HISS run on DyCuPb (space group F-43m) (remark: doubtful: the cells may be in different spin or electronic states, so their differences needn't come from the stated change) finished: magnetization M = 1.7 Bohr magnetons per atom
TM run on rhombohedral TlPrS2 (space group R-3m), on the lattice of KPrS2 finished: magnetization M = 0.5 Bohr magnetons per atom
PBEsol run on orthorhombic Pt2NiZn (space group Pmmm), spins alternating (001) planes finished: magnetization M = 0.0 Bohr magnetons per atom
TASK run on tetragonal Np2Rh2Sn (space group P4/mbm), +1% uniaxial strain along [001] finished: magnetization M = 1.5 Bohr magnetons per atom
rMS-RPBEl run on TaMn2Ga (space group P4/mmm), +1.2% biaxial strain in the (001) plane finished: magnetization M = 0.5 Bohr magnetons per atom
v2-sregTM run on trigonal V2ReS4Se2 (space group P3m1), on the lattice of Ta2ReS4Se2 finished: magnetization M = 0.3 Bohr magnetons per atom
HSE06 run on monoclinic Cu4FeSi2S7 (space group C2) (remark: not the ground state) finished: magnetization M = 0.3 Bohr magnetons per atom
PBEsol+SOC run on monoclinic Sn2VSe5S (space group Cm) finished: magnetization M = 0.1 Bohr magnetons per atom
LDA run on trigonal Co5Si (space group P-3m1) finished: magnetization M = 1.1 Bohr magnetons per atom
rev-vdW-DF2 run on hexagonal TiMoS2Te2 (space group P-6m2), on the lattice of HfMoS2Te2 finished: magnetization M = 0.0 Bohr magnetons per atom
r2SCAN run on tetragonal Cs2MoBr5I (space group I4mm), -0.75% biaxial strain in the (001) plane finished: magnetization M = 0.2 Bohr magnetons per atom
r2SCAN run on monoclinic FePd2Co2Pt4 (space group Cm), on the lattice of FeCu2Co2Pt4 finished: magnetization M = 1.0 Bohr magnetons per atom
HSEsol run on SrMnSn (space group P4/nmm), at 2 GPa finished: magnetization M = 0.0 Bohr magnetons per atom
EV93 run on Heusler FeCo2Ge (space group Fm-3m) finished: magnetization M = 1.4 Bohr magnetons per atom [experiment: saturation moment per atom 1.42 μB (polycrystal, saturation magnetisation at 5 K)]
optPBE-vdW run on infinite-layer YNiO2 (remark: doubtful) finished: magnetization M = 0.0 Bohr magnetons per atom
rVV10 run on triclinic C12H10CuN12 (space group P-1), -1.5% biaxial strain in the (001) plane finished: magnetization M = 0.0 Bohr magnetons per atom
vdW-DF-cx run on Cs4IrS4 (space group C2/m) (remark: not the ground state) finished: magnetization M = 0.3 Bohr magnetons per atom
PBEsol run on tetragonal Hf2IrRhCo2Ga2 (space group P-4m2) finished: magnetization M = 0.2 Bohr magnetons per atom
LDA run on trigonal Ba3CaCo2O8 (space group P-3m1) (remark: not the ground state) finished: magnetization M = 0.7 Bohr magnetons per atom
PBEsol run on orthorhombic Co9Cu5 (space group Amm2), +2.4% biaxial strain in the (001) plane finished: magnetization M = 1.0 Bohr magnetons per atom
r2SCAN run on Co2NiSi2 (space group P3m1) finished: magnetization M = 0.3 Bohr magnetons per atom
LDA run on tetragonal PuPt2Si2 (space group P4/nmm), +1.5% biaxial strain in the (001) plane (remark: not the ground state) finished: magnetization M = 1.0 Bohr magnetons per atom
r2SCAN run on tetragonal VCuCd2 (space group P4/mmm) finished: magnetization M = 0.0 Bohr magnetons per atom
PBEsol+SOC run on tetragonal Np2Pt2In (space group P4/mbm) (remark: not the ground state) finished: magnetization M = 1.2 Bohr magnetons per atom
r2SCAN run on orthorhombic HfTi2VO8 (space group C222) finished: magnetization M = 0.1 Bohr magnetons per atom
OFR2 run on Mn2Co3PtNi2 (space group Pmm2) finished: magnetization M = 1.7 Bohr magnetons per atom
HSE06 run on trigonal W2Ru7Co (space group P3m1), +4.5% shear strain between [1-100] and [0001] (remark: doubtful: the cells may be in different spin or electronic states, so their differences needn't come from the stated change) finished: magnetization M = 0.2 Bohr magnetons per atom
r2SCAN run on tetragonal TiCo2Ge (space group P42/mmc) finished: magnetization M = 0.5 Bohr magnetons per atom [experiment: TiCo2Ge (phase not stated): saturation moment per atom 0.485 μB (5 K, SQUID magnetometry)]
WC run on tetragonal FeCo3Cd4 (space group P4/mmm) finished: magnetization M = 0.7 Bohr magnetons per atom
r2SCAN run on cubic HfCo2Sn (space group Pm-3m) (remark: doubtful) finished: magnetization M = 0.5 Bohr magnetons per atom [experiment: HfCo2Sn (Heusler, Fm-3m): saturation moment per atom 0.393 μB]
r2SCAN run on orthorhombic Fe4Cu3Pt2 (space group Imm2) finished: magnetization M = 1.4 Bohr magnetons per atom
PBE0 run on tetragonal GdNbO4 finished: magnetization M = 1.2 Bohr magnetons per atom